DFT results

compound & symmetry & case & method & remark & result & lab value \\
\hline
GeSb2S4 & - & sheet & revPBE & doubtful: the gap is so narrow that the bands may be crossed or inverted & theoretical lowest direct bandgap 0.415 eV & - \\
Y$_{2}$InN$_{3}$ & #164 & uniaxial [0001] strain of +2% & PET-OMAD-S (machine-learned potential) & - & V/N 13.9 Å3/atom & - \\
ZrTiO4 & Pmn21 & -1.5% biaxial strain in the (001) plane, other dimensions held & DFT (PBE) & - & theoretical lowest direct bandgap 2.235 eV & unstrained ZrTiO4 (alloy, Pbcn): band gap 3.65 eV (diffuse reflectance at room temperature) \\
ordered PbS$_{0.2}$Se$_{0.8}$ & #71 & uniaxial [001] strain of +3.6% & r2SCAN meta-GGA & - & V/N 29.3 Å3/atom & - \\
ordered HgS$_{0.5}$Te$_{0.5}$ & #156 & - & DFT (PBEsol) & - & wavenumber of the lowest-lying optical phonon at the Brillouin zone centre (negative if imaginary) 16.46 1/cm & - \\
Ga$_{2}$AlSbAs$_{2}$ & #156 & - & DFT-LDA & - & formation energy from the elements -0.26 eV/atom & - \\
BaGa$_{2}$As$_{2}$ & #14 & (001) plane strained biaxially by +1.2% & DFT (PBE) & - & theoretical VBM–CBM gap 1.15 eV & - \\
ScLuO$_{3}$ & #155 & - & MACE-MPA-0+D3(BJ) (machine-learned potential) & - & bulk modulus K 168 GPa & - \\
RbSn2AsBr2 & P-6m2 & - & r2SCAN meta-GGA & without LO-TO splitting & highest-frequency Γ mode without LO–TO splitting 159 1/cm & - \\
Co$_{2}$NiCu & #187 & - & DFT (PBE) & - & formation energy from the elements 0.07 eV/atom & - \\
rocksalt zirconium monoxide & #225 & - & r2SCAN meta-GGA & - & density of electronic states g(E) within roughly 0.2 eV on either side of the Fermi level 0.470 states/eV per atom & - \\
PF5 & P63/mmc & +6.75% shear strain between [1-100] and [0001] & r2SCAN+D3(BJ) & - & strain energy E$_{s}$ 0.743 meV/atom; shear stress 0.255 GPa & - \\
MgCd$_{2}$Te$_{3}$ & #156 & - & HSE06@PBE & - & theoretical lowest direct bandgap 1.778 eV & - \\
Ca2Zn3O5 & Immm & at 16 GPa & DFT (PBE) & - & d$_{max}$ from O to its first coordination shell 2.039 Å; relative volume change -11.08 % & - \\
SnGeSe2 & R-3m & -1% biaxial strain in the (0001) plane & DFT (PBEsol) & - & strain energy E$_{s}$ 1.527 meV/atom; mean in-plane stress σ$_{∥}$ (positive = tensile) -0.956 GPa & - \\
Ti3N2O3 & Cmc21 & - & AM05 & - & hole effective mass (harmonic mean over directions) 1.769 mₑ & - \\
HfNbS$_{4}$ & #115 & - & DFT (PBEsol) & - & density of electronic states g(E) within roughly 0.2 eV on either side of the Fermi level 0.747 states/eV per atom & - \\
CuAlTe2 & - & sheet, +1.5% uniaxial strain in its plane, at right angles to a shortest lattice vector & GLLB-SC & doubtful & hole effective mass (harmonic mean over directions) 0.373 mₑ & - \\
Al$_{3}$B$_{5}$N$_{8}$ & #6 & - & SevenNet-0 (machine-learned potential) & doubtful: it includes the strain energy of another functional's geometry & formation energy from the elements -0.92 eV/atom & - \\
alpha-cristobalite silica & #92 & - & DFT (PBEsol) & - & ρ 2.224 g/cm3; average nearest-neighbour interatomic distance 1.620 Å; lattice constant a 5.049 Å; c-axis length 7.041 Å; shortest interatomic distance involving Si 1.620 Å & density 2.26 g/cm³ (cristobalite, X-ray density, phase in fly ash sintered at 1200 C, X-ray diffraction), a = 4.96, c = 6.94 Å (α-cristobalite) \\
ordered Hf$_{0.2}$Zr$_{0.8}$O$_{2}$ & #87 & - & DFT (PBEsol) & - & V/N 10.8 Å3/atom & - \\
In2Si2O7 & C2/m & - & DFT (PBE) & - & electron effective mass m* 0.36 mₑ & - \\
Cd$_{2}$AsI & #156 & - & r2SCAN+rVV10 & - & single-crystal elastic constant C33 38.57 GPa; single-crystal elastic constant C44 3.20 GPa; isotropic Poisson ratio (VRH) 0.368 & - \\
In3SbP2 & I-4m2 & -0.5% biaxial strain in the (110) plane & LDA+SOC & - & wavenumber of the lowest-lying optical phonon at the Brillouin zone centre (negative if imaginary) 41.77 1/cm & - \\